Computed values

crystal  space group  theory  enthalpy of formation [eV per atom]  experiment
TlMg₁₃Te₇Se₇  R3, #146  HSEsol  -1.1  -
Ba2SrBeO4  P-3c1  r2SCAN+rVV10  -2.9  -
MgBe₄N₃  P-3m1, #164  DFT (r2SCAN)  -1.0  -
Ba₂Ac₃AsS₄  I4/mmm, #139  DFT (r2SCAN)  -2.3  -
sodium phosphate monobasic  P2₁/c, #14  DFT (r2SCAN)  -1.9  formation enthalpy = -1536.8 kJ/mol (298 K)
KPb₅ScO₁₂  C2/m, #12  r2SCAN+rVV10  -1.5  -
zeta-vanadia  C2/m, #12  r2SCAN+D4  -2.5  V2O5 (Pmmn): formation enthalpy = -1551 kJ/mol, or -2.296 eV/atom (powder, 298 K, standard enthalpy quoted from the CRC Handbook)
Co₂Ge₃Te  P2₁/c, #14  DFT (r2SCAN)  0.0  -
Cu₂MgSiSe₂S₂  C2, #5  DFT (r2SCAN)  -0.7  -
NiHfO₃  R-3, #148  r2SCAN+U  -2.7  -
U3ZrN4  Cmmm  DFT (r2SCAN)  -1.6  -
Co₂Al₂Ge  P3m1, #156  DFT (r2SCAN)  -0.3  -
KLa₄AsTe₄  R-3m, #166  DFT (r2SCAN)  -1.8  -
MnFe₆Al₃  P2₁/m, #11  DFT (r2SCAN)  -0.1  -
BaCe₂O₄  Cmcm, #63  DFT (r2SCAN)  -3.4  -
Cs₂Ba₄CuZn₄Si₂₉  I-4, #82  DFT (r2SCAN)  -0.2  -
Cs₇Mo₃O₁₃  P-1, #2  r2SCAN+U  -2.1  -
AcMgAgAs2  P3m1  DFT (r2SCAN)  -1.0  -
Mg₁₂AlB₁₇O₃₉  I-4, #82  DFT (r2SCAN)  -2.8  -
Li₁₀SrLa₄Al₄SiO₂₀  Cm, #8  PBE0  -2.9  -
Ti4NbOs  C2/m  DFT (r2SCAN)  -0.3  -
Ru₂TiAl  Pmma, #51  DFT (r2SCAN)  -0.8  -
GaC₂H₆TeI  P1, #1  r2SCAN+rVV10  -0.3  -
calcium nitride fluoride  I4₁/amd, #141  DFT (r2SCAN)  -2.3  -
Y₃AsTe₃  I4₁32, #214  r2SCAN+rVV10  -1.7  -
AlGeSe  R-3m, #166  HSE06+D3  -0.5  -
ordered W₀.₅Mo₀.₅S₂  P-6m2, #187  r2SCAN+rVV10  -1.0  -
PdAu19Tl9PbSb4P16  Pm  DFT (r2SCAN)  -0.2  -
MgBe₄Se₂S₃  P3m1, #156  r2SCAN+rVV10  -1.1  -
MgPt₅Ag₂  P2/m, #10  DFT (r2SCAN)  -0.3  -
Ba₂IrO₅  Pnma, #62  DFT (r2SCAN)  -2.1  -
MgNi₃B  Pm-3m, #221  r2SCAN+rVV10  -0.2  -